Simulation summary

Compound, Symmetry, Case, Theory, Remark, Result, expt.
WMoSTe3, Pmc21, "sheet, 2 layers", PBE0@PBE, doubtful, electron affinity (EA) 3.0 eV, -
trigonal SnSi2Ge3 (11-20), "P3m1, trigonal", H-terminated 8.2 Å slab, PBE, -, calculated band gap 1.1 eV, -
orthorhombic CuAl2, "Cmcm, orthorhombic", "neutral missing Cu atom, cell size N_atoms = 36", revPBE, -, density of states N(E) averaged over approximately EF ± 0.4 eV 0.336 states/eV per atom, -
orthorhombic zirconium germanate, "F222, orthorhombic", "As dopant on an O site (3-fold site), biaxially strained by +1.5% in the ordered crystal's own (110) plane, 1 out of 20", r²SCAN, -, calculated HOMO-LUMO gap 1.284 eV, -
rhombohedral Zn2NCl, "R3m, rhombohedral", "2D sheet, 3 ML", PBE+D3(BJ), -, calculated band gap 0.0 eV, bulk Zn2NCl (Pna21): band gap = 3.21 eV
orthorhombic tantalum nickel sulfide, "Cmcm, orthorhombic", "La dopant on a Ta site, doped with 25% lanthanum", PBE+D3(BJ), -, a 3.462 Å; lattice parameter b 11.42 Å; lattice parameter c 16.16 Å; mean distance between the dopant and its 8 nearest neighbours 2.975 Å; relative change in volume per atom 5.335 %, -
rhombohedral copper aluminum ditelluride, "R-3m, rhombohedral", "Cd dopant on a Cu site, sublattice concentration 1/7", PBEsol, -, substitution energy -0.4 eV, -
orthorhombic GaIn2AsSb2 (010), "Imm2, orthorhombic", 20.2-Å-thick slab, r²SCAN, -, electron affinity (EA) 4.6 eV, -